Simulation summary

At the r2SCAN level, Y2Ge in Pnma, No. 62 shows a highest magnetic moment on any atom of 0.41 Bohr magnetons, a magnetization of 0.28 T, an absolute spin polarisation at the Fermi level of 8 % and an energetic preference for ferromagnetism over the lowest-lying alternative ordering of 20 meV per magnetic atom.
In experiments on PtP2 (Pa-3), the volume is 15.40 Å³/atom (diffraction). At the r2SCAN level, pyrite-type platinum diphosphide shows an atomic volume of 16 Å^3/atom.
According to r2SCAN with the coupling to phonons, V2RhC in P63/mmc, No. 194 has a Sommerfeld constant γ from r2SCAN of 10.34 mJ/(mol K²).
According to Boltzmann equation in the hybrid HSE06, with Zn's mass set to 24.3, Mg2ZnO3 in Immm (temperature: 300, mass of: Zn, mass: 24.3) has an average lattice thermal conductivity at room temperature from the Boltzmann transport equation (HSE06, mass of one element changed) of 28.80 W m-1 K-1, a largest eigenvalue of the κl tensor at room temperature (Peierls–Boltzmann equation, HSE06, mass of one species rescaled) of 31.35 W m-1 K-1, a smallest principal value of the HSE06 BTE lattice thermal conductivity tensor at room temperature with the mass of one element artificially altered of 26.77 W m-1 K-1, a ratio of maximum to minimum directional lattice thermal conductivity at room temperature from the Boltzmann transport equation with HSE06 and a modified atomic mass for one element of 1.17, a mean lattice thermal conductivity κl at room temperature from HSE06 Boltzmann transport, with all elements monoisotopic and one assigned a different mass of 30.05 W m-1 K-1 and a HSE06-BTE average phonon linewidth normalized by frequency at room temperature with mass substitution on one element of 1.34 %.
At the r2SCAN+rVV10 level, Mg4TeSe2S in R-3m shows a ΔEf of -1.4 eV/atom.
According to the Boltzmann equation for a metal (r2SCAN, scaled by Ziman's formula, with PBEsol's spin-orbit correction), Ta5SeS in I4mm, No. 107 (spin-orbit: if heavy) has a phonon-limited resistivity at 77 K from the Ziman formula (r2SCAN, including any spin-orbit correction) of 10.02 μΩ-cm.
At the r2SCAN level, Ca2Cu6P5 in I4/mmm shows a net magnetization of 0.0 Bohr magnetons per atom.
According to r2SCAN, a Ni3PdSi4(011) slab in P21/m, No. 11 (spin polarization neglected) has a vacuum work function of 4.7 eV.
According to r2SCAN+rVV10, the (11-20) surface of Nd2RuAl3 in P63/mmc has a surface energy of 1.5 J/m^2.
According to r2SCAN+rVV10, a titanium triselenide(10-2) slab in P21/m, No. 11 has a surface energy of 0.3 J/m^2.
According to r2SCAN, Fe5Ni4 in I4/mmm, No. 139 has a median-to-maximum ratio of the plasma frequencies along the three principal axes of 0.99, a solar absorptance of a flat surface of 34 %, a visible light transmittance of a film 10 nm thick of 18 %, a plasmonic figure of merit −ε′/ε″ at 633 nm of 0.28, a R(633 nm) of 64 % and a reflectivity difference ΔR between polarisations at λ = 633 nm of 5 points.
According to Meep, on r2SCAN, HfCuSiAs in P4/nmm, No. 129 has an extinction ratio of the wire grid at 365 nm of 35.9 dB and a transmission of the wire grid at 365 nm of 63 %.
According to strained cells' stresses (r2SCAN+rVV10), Bi4CdSe7 in P21/m (temperature: 900, bands: hse06, carriers: electrons, doping: 19) has a longitudinal (P-wave) modulus fed into AMSET of 65 GPa.
According to r2SCAN+U, crednerite CuMnO2 (remark: without scattering by spins) has a κL along a at room temperature (BTE, r2SCAN+U) of 10.46 W m-1 K-1, a κ_lat,b (300 K, BTE, r²SCAN+U) of 29.48 W m-1 K-1, a r²SCAN+U Boltzmann transport lattice thermal conductivity κ_lat along [001] at room temperature of 30.52 W m-1 K-1, a largest principal value of the r2SCAN+U BTE lattice thermal conductivity tensor at room temperature of 31.20 W m-1 K-1 and an orientation-averaged κph at room temperature with all elements monoisotopic (Boltzmann transport, r2SCAN with a Hubbard U correction) of 23.89 W m-1 K-1.
At the r2SCAN level, HfPt4Zn3 in Pmma, No. 51 shows a D_calc of 15.78 g/cc, an energy above the lowest-energy combination of other phases of 14 meV/atom, a cohesive energy of 4.99 eV/atom and an electronic DOS g(EF) of 0.22 per eV per atom.
At the r2SCAN level, Th5Cu6 in Cmmm, No. 65 shows a bulk modulus K of 82 GPa.
At the r2SCAN+rVV10 level, CaCuN in P4/mmm, No. 123 shows a net magnetization of 0.0 Bohr magnetons per atom.
According to Boltzmann equation in r2SCAN+rVV10, with Cu's mass set to 107.9, CuGa2AsSe2 in I-4m2, No. 119 (temperature: 300, mass of: Cu, mass: 107.9) has a directionally averaged κL at room temperature from the r2SCAN phonon BTE with one element's mass altered of 7.39 W m-1 K-1, a largest principal value of the r2SCAN BTE lattice thermal conductivity tensor at room temperature with the mass of one element artificially altered of 8.67 W m-1 K-1, a minimum over directions of the lattice thermal conductivity κl at room temperature from r2SCAN Boltzmann transport with mass substitution on one element of 4.84 W m-1 K-1, a κL,max/κL,min at room temperature (r²SCAN, BTE, mass of one element modified) of 1.79, a r2SCAN BTE isotope-pure κph at room temperature, averaged over directions, with one element assigned a different mass of 7.49 W m-1 K-1 and an average frequency-normalised phonon broadening at room temperature from Boltzmann transport in r2SCAN with a modified mass for one element of 1.80 %.
According to Boltzmann equation in r2SCAN, Mg2SnSiN4 in I-42m, No. 121 has an anisotropy factor κ_lat(max)/κ_lat(min) at room temperature from the BTE with the r2SCAN meta-GGA of 1.27, a lowest directional κL at room temperature (r2SCAN, phonon BTE) of 41.86 W m-1 K-1, a mode-averaged phonon linewidth normalized by frequency at room temperature with the r2SCAN meta-GGA of 0.3 % and an isotropic average of the lattice thermal conductivity tensor at room temperature (Boltzmann transport, r2SCAN meta-GGA) of 49.34 W m-1 K-1.
At the Boltzmann equation in r2SCAN level, In3CrO6 in R-3 shows a Wigner coherence term as a fraction of the total lattice thermal conductivity at room temperature (r2SCAN, Boltzmann transport) of 3.01 % and a r2SCAN Boltzmann-equation mean phonon linewidth relative to frequency at room temperature of 1.41 %.
According to optB86b-vdW, B33 ZrAl has a net magnetization of 0.0 Bohr magnetons per atom.
According to strained cells' stresses (r2SCAN+rVV10), aragonite-type lead(II) carbonate has a longitudinal (P-wave) modulus fed into AMSET of 102 GPa.
At the r2SCAN+rVV10 level, Hf2ZrN4 in Pnma, No. 62 shows an orientation-averaged dn/dp of 1.20 10⁻³ per GPa, a highest photoelastic stress coefficient of 6.62 per TPa, a maximum acousto-optical figure of merit n⁶p²/(ρv³) for longitudinal sound waves of 3.69 10⁻¹⁵ s³/kg and a maximum Brillouin figure of merit n⁷p²/(ρv) of 527 10⁻⁹ m² s/kg.
At the r2SCAN level, MoCr3 in Cmcm, No. 63 shows a G-modulus of 118 GPa and an E of 278 GPa.
According to r2SCAN+rVV10, AgBiO2 in P21/m, No. 11 has an atomic volume of 17 Å^3/atom.
According to r2SCAN, La7Rh5 in C2/m, No. 12 has a bulk modulus K of 43 GPa.
According to r2SCAN, Sr7Pb3N2 in Pmna, No. 53 has an atomic volume of 30 Å^3/atom.
According to HSE06, Cd3Te2S in P3m1, No. 156 has a calculated direct band gap of 0.99 eV, a D_calc of 5.42 g/cc and an energy above the lowest-energy combination of other phases of 47 meV/atom.
At the Boltzmann equation in the hybrid HSE06, with Li's mass set to 107.9 level, Li2MgGeS4 in I-4, No. 82 (temperature: 300, mass of: Li, mass: 107.9) shows a wave-like tunneling fraction of κL at room temperature from the HSE06 Boltzmann transport equation with one element's atomic mass altered of 3.00 %, a proportion of heat-carrying phonon scattering due to 4-phonon interactions at room temperature (Peierls-Boltzmann equation, HSE06 hybrid functional, one element assigned a different mass) of 11.0 %, a MFP above which phonons carry half of the heat at room temperature (HSE06 Boltzmann transport, mass of one element altered) of 131.4 nm, a κL along a at room temperature (HSE06 BTE, one element's mass changed) of 3.26 W m-1 K-1, a lattice thermal conductivity along the b axis at room temperature from the Boltzmann transport equation in HSE06 with the atomic mass of one element changed of 3.26 W m-1 K-1 and a c-axis κL at room temperature (HSE06, phonon BTE, one element's mass modified) of 3.61 W m-1 K-1.
According to r2SCAN with independent particles and HSE06's gap, at long wavelengths, Cu3ScSe3 in R-3, No. 148 (gap: HSE06, wavelength: 589, thickness: 500) has a zero-frequency IPA refractive index n(0) of 3.156 and a Δn(ω→0) in the IPA of 0.219.
According to r2SCAN, SrZnOS in P63mc has a D_calc of 4.35 g/cc, an energy above the lowest-energy combination of other phases of -3 meV/atom and a cohesive energy of 4.32 eV/atom.
According to r2SCAN+rVV10, a RbK2Au3P2(0001) slab in R-3m, No. 166 (remark: may be polar) has a surface energy of 0.6 J/m^2.